First-principles data

## Ge3Sn (P3m1), As substituting for Ge (next to 1 Ge and 3 Sn), 1 in 27
BLYP results
electronic density of states near the Fermi level (within about 0.4 eV): 0.138 states/eV per atom

## Co5Pd (No. 187), Fe dopant on a Co site (site 3 of 3), 5% Fe
GGA-PBE results
electronic density of states near the Fermi level (within about 0.4 eV): 0.996 states/eV per atom
spin polarization P close to the Fermi level: -64.10 %
net μ_spin per cell: 35.88 μB
maximum site-projected spin moment: 2.767 μB

## VMoS4 (No. 187)
GGA-PBE results
electronic density of states near the Fermi level (within about 0.4 eV): 0.271 states/eV per atom
spin polarization P close to the Fermi level: -21.97 %
maximum site-projected spin moment: 0.912 μB

## SnMnCu2S4 (No. 42)
GGA-PBE results
electronic density of states near the Fermi level (within about 0.4 eV): 0.167 states/eV per atom
spin polarization P close to the Fermi level: 14.65 %
maximum site-projected spin moment: 4.024 μB
observed: SnMnCu2S4 (I-42m): ordered moment = 4.28 μB (single crystal, for Mn, 2 K, single-crystal neutron diffraction)

## B27 TiSi, Mg dopant on a Ti site, 25% Mg
DFT-LDA results
electronic density of states near the Fermi level (within about 0.4 eV): 0.561 states/eV per atom

## Si3C (No. 160)
PBE+D4 results
electronic density of states near the Fermi level (within about 0.4 eV): 0.212 states/eV per atom

## Ni4Pt3Mn5 (No. 6)
DFT-LDA results
remark: not the ground state; doubtful
electronic density of states near the Fermi level (within about 0.4 eV): 1.314 states/eV per atom
spin polarization P close to the Fermi level: 5.62 %
maximum site-projected spin moment: 2.873 μB

## WTiC2 (P-6m2), neutral Ti vacancy, 32-atom cell
r2SCAN+SOC results
electronic density of states near the Fermi level (within about 0.4 eV): 0.318 states/eV per atom

## Ti4CN3 (No. 123)
GGA-PBE results
electronic density of states near the Fermi level (within about 0.4 eV): 0.376 states/eV per atom

## TiC (P63/mmc)
optB88-vdW results
electronic density of states near the Fermi level (within about 0.4 eV): 0.140 states/eV per atom

## Ti3CN2 (No. 71), neutral missing Ti atom (site 2 of 2), 30-atom cell
DFT-LDA results
electronic density of states near the Fermi level (within about 0.4 eV): 0.270 states/eV per atom

## IrPtPd2Si4 (Pm), Cd substituting for Pd (next to 2 Pd, 2 Pt and 6 Si), 25% Cd
DFT-LDA results
electronic density of states near the Fermi level (within about 0.4 eV): 0.266 states/eV per atom

## eta-Hf3N2, neutral missing Hf atom (3-fold site), 35-atom cell
r²SCAN results
electronic density of states near the Fermi level (within about 0.4 eV): 0.400 states/eV per atom

## Ag (No. 225), neutral vacancy, 27-atom cell
GGA-PBE results
remark: doubtful: the k-mesh, or the interpolation on it, may be too coarse
electronic density of states near the Fermi level (within about 0.4 eV): 0.333 states/eV per atom

## Pt3PdGeSi3 (Pm), neutral Pt-on-Pd antisite, 32-atom cell
r²SCAN results
electronic density of states near the Fermi level (within about 0.4 eV): 0.232 states/eV per atom

## HfMoC (Pnma), neutral Mo vacancy, 24-atom cell
GGA-PBE results
electronic density of states near the Fermi level (within about 0.4 eV): 0.583 states/eV per atom